Calculated properties

When PdSi (F-43m) (at 12 GPa) is calculated with GGA-PBEsol, the mean atomic volume is 17.8 Å³/atom. In the lab, PdSi (Pnma) at ambient pressure shows a volume of 14.51 Å³/atom (diffraction). When K2SeBr6 (Fm-3m) (+2% uniaxial strain along [111]) is calculated with GGA-PBE (remark: doubtful), the electron band mass is 0.40 m0. When CoAgRbO<sub>2</sub> (Cccm) is calculated with r²SCAN, the net spin moment is 0.00 μB per atom. When ordered Si<sub>0.5</sub>Sn<sub>0.5</sub> (I-4m2) is calculated with GGA-PBEsol, the mean atomic volume is 21.0 Å³/atom.